{"compound": "Be4CuZn", "space_group": "F-43m", "method": "PBE", "volume [Å³/atom]": 9.4}
{"compound": "ordered Cd0.5Mg0.5S0.5Se0.5", "space_group": "Pmm2", "method": "PBE", "volume [Å³/atom]": 26.3}
{"compound": "Nb2CSi", "space_group": "Pmmn", "system": "at 4 GPa", "method": "PBE", "volume [Å³/atom]": 14.0}
{"compound": "CaTiGa4", "space_group": "P6/mmm", "method": "PBEsol", "volume [Å³/atom]": 18.1}
{"compound": "HgSTe4", "space_group": "Pmmn", "method": "MACE-MPA-0 (machine-learned potential)", "volume [Å³/atom]": 31.6}
{"compound": "cubic perovskite calcium titanate", "system": "P = 6 GPa", "method": "LAK", "volume [Å³/atom]": 11.4, "experimental value": "CaTiO3 (Pnma) at ambient pressure: volume = 11.17 Å³/atom (298 K, diffraction)"}
{"compound": "KLaHf2O6", "space_group": "Amm2", "method": "RPBE", "volume [Å³/atom]": 14.5}
{"compound": "ZrNbF6", "space_group": "Fm-3m", "method": "PBE", "volume [Å³/atom]": 18.3}
{"compound": "TaCo2", "space_group": "Fd-3m", "system": "biaxially strained by -1% in the (111) plane", "method": "PBEsol", "volume [Å³/atom]": 12.0, "experimental value": "unstrained TaCo2 (Fd-3m): volume = 12.59 Å³/atom (diffraction)"}
{"compound": "Hf2S3Se", "space_group": "P3m1", "system": "+1.5% biaxial strain in the (0001) plane", "method": "PBE+D3(BJ)", "volume [Å³/atom]": 22.7}
{"compound": "Hf2CN", "space_group": "R-3m", "method": "PBEsol", "volume [Å³/atom]": 11.8}
{"compound": "ordered Sn0.375Ge0.625", "space_group": "P-43m", "method": "GFN1-xTB (tight binding)", "volume [Å³/atom]": 27.1}
{"compound": "PdNiTe4", "space_group": "P2/m", "method": "vdW-DF-C09", "volume [Å³/atom]": 23.5}
{"compound": "orthorhombic CsPbBr3", "space_group": "Pnma", "system": "-1.2% biaxial strain in the (001) plane", "method": "PBE", "volume [Å³/atom]": 39.7, "experimental value": "unstrained CsPbBr3 (Pnma): volume = 39.83 Å³/atom (diffraction)"}
{"compound": "FeCoNi2B4", "space_group": "Pm", "method": "LDA", "volume [Å³/atom]": 7.5}
{"compound": "thiospinel CuV2S4", "system": "P = 3 GPa", "method": "PET-OMat-S (machine-learned potential)", "volume [Å³/atom]": 16.6}
{"compound": "beta-ReCl4", "space_group": "P2/c", "system": "-1% uniaxial strain along [001]", "method": "PBE+D3(BJ)", "volume [Å³/atom]": 23.9}
{"compound": "KCrSb4", "space_group": "Pnma", "method": "PBE", "volume [Å³/atom]": 30.2}
{"compound": "Al2NP", "space_group": "P3m1", "method": "PBE", "volume [Å³/atom]": 15.3}
{"compound": "Li3Pb", "space_group": "Fm-3m", "method": "r2SCAN", "volume [Å³/atom]": 18.6, "experimental value": "volume = 18.69 Å³/atom (diffraction)"}
{"compound": "NiPS3", "space_group": "C2/m", "method": "PBE+D3(BJ)", "volume [Å³/atom]": 17.6}
{"compound": "ordered Mo2Se0.75Te0.25", "space_group": "P3m1", "method": "r2SCAN+D3(BJ)", "volume [Å³/atom]": 17.2}
{"compound": "CsTlSnF6", "space_group": "P3m1", "method": "AM05", "volume [Å³/atom]": 20.6}
{"compound": "Ga2AlPAs2", "space_group": "Imm2", "method": "PBE", "volume [Å³/atom]": 22.7}